DFT results

* TlAs4O6F (P1): rev-vdW-DF2 formation energy from the elements -1.31 eV atom⁻¹
* LuSCl (P2_1/c): r2SCAN+rVV10 ρ 5.88 g/cm3, energy above the convex hull of competing phases 30 meV per atom, atomisation energy per atom 5.44 eV atom⁻¹
* Zn3Te2S (I-4m2): a fit to the RPA's screening (on r2SCAN's bands) inverse screening radius 1.21 Å⁻¹
* KAgS (Pnma): HSEsol calculated Eg^dir 3.21 eV, ρ 3.16 g/cm3, energy above the convex hull of competing phases -24 meV per atom
* manganese dioxide (Pbca): r2SCAN+U, at 300 K with vibrations vibrationally corrected r²SCAN+U equilibrium volume at room temperature 9.73 Å³ per atom [experiment: MnO2 (P42/mnm): volume = 9.21 Å³/atom (diffraction)]
* KCaP (F-43m): DFT-r2SCAN mean atomic volume 30.7 Å³ per atom
* γ-manganese(II) sulfide: a test of r2SCAN+rVV10's magnetic order (no splitting calculated) mean AM spin splitting at the HSE06 level 0.000 eV
* Rb2AgAu (Fm-3m): DFT-r2SCAN net magnetization 0.00 Bohr magnetons per atom
* LiMn4P3 (I-4m2): r2SCAN+rVV10 ρ 3.70 g/cm3, energy above the convex hull of competing phases 93 meV per atom, atomisation energy per atom 3.82 eV atom⁻¹
* antimony selenoiodide (Pnma): DFT-PBE ρ 5.00 g/cm3, energy above the convex hull of competing phases 8 meV per atom, atomisation energy per atom 2.53 eV atom⁻¹ [experiment: density = 5.88 g/cm³ (298 K, X-ray)]
* HgCdSe2 (C2/c): DFT-HSE06 calculated bandgap 1.68 eV
* B2 CuBe(211): DFT-PBE electron work function 4.47 eV
* orthorhombic perovskite SZO (Pnma): DFT-PBE ρ 5.33 g/cm3, energy above the convex hull of competing phases -34 meV per atom, atomisation energy per atom 6.72 eV atom⁻¹ [experiment: density = 5.48 g/cm³]
* Rb3NaPd2H4 (P2_1/m): DFT-HSE06 calculated Eg^dir 1.10 eV
* V4C2N (P4_122), compare: mixture: DFT-PBEsol GGA-PBEsol atomic volume 9.66 Å³ per atom, PBEsol formation enthalpy ΔHf at 0 K -0.814 eV atom⁻¹
* monoclinic Li2MnO3: r2SCAN+U energy of antiparallel relative to parallel spins with identical cell and atomic positions -0.4 meV per magnetic atom, shift in FM stabilisation energy relative to antiparallel order for each 1% of volume expansion 0.04 meV per magnetic atom, (V_↑↑ − V_↑↓)/V_↑↓ 0.01 %, ratio of magnetic moment magnitudes, parallel to antiparallel spin order 1.00, absolute change in E_AFM − EFM at ΔV/V = +1% 0.04 meV per magnetic atom, unsigned relative volume change to equalize the energies of the two spin orders 10.9 %
* NbSI (F-43m): DFT-HSE06 calculated Eg^dir 1.40 eV
* Ti3CoB2 (Amm2): DFT-PBE (remark: metallic, and in good metals electrons carry most of the heat) average sound velocity vm 4.88 km s⁻¹, longitudinal sound velocity along the fastest direction 8.48 km s⁻¹, lowest elastic wave velocity along any direction 3.79 km s⁻¹, polycrystalline specific acoustic impedance ρv_L 41.5 MRayl, minimum lattice thermal conductivity at room temperature (Cahill model) 1.38 W m-1 K-1
* V2OsSi (P42/mmc): DFT-r2SCAN ρ 10.28 g/cm3, atomisation energy per atom 6.00 eV atom⁻¹, total DOS at the Fermi energy 0.63 per eV per atom
* Ca2PdWO6 (P2_1/c): DFT-r2SCAN formation energy from the elements -2.41 eV atom⁻¹
* Tl2LaBr5 (Cmcm): r2SCAN+rVV10 calculated bandgap 3.33 eV
* CsLiBr2 (P4/nmm): DFT-HSE06 mean atomic volume 33.9 Å³ per atom
* Li2SrGeSe4 (I-42m): DFT-HSE06 calculated bandgap 2.22 eV
* Zr2Pd2In (P4_2/mnm): DFT-PBE net magnetization 0.00 Bohr magnetons per atom
* Co2GeO4 (Fd-3m): r2SCAN+U+rVV10 (remark: the magnetic order is undecided) net magnetization 0.00 Bohr magnetons per atom
* (C4H8O2)(Cl2) (C2/m): revPBE+D3 mean atomic volume 10.5 Å³ per atom
* Ag2BiSbS4 (R-3m): DFT-r2SCAN ρ 6.44 g/cm3, energy above the convex hull of competing phases 44 meV per atom, atomisation energy per atom 3.05 eV atom⁻¹
* YCo4B4 (P4_2/nmc): DFT-PBEsol mean atomic volume 9.4 Å³ per atom
* RbK2As7 (P-1): r2SCAN+rVV10 calculated Eg^dir 1.69 eV
* Co3Be3BP2 (P-62m): DFT-r2SCAN formation energy from the elements -0.16 eV atom⁻¹
* NbVCl6 (R-3): r2SCAN+U net magnetization 0.00 Bohr magnetons per atom
* BaCoF5 (C2/m): r2SCAN+U calculated bandgap 2.42 eV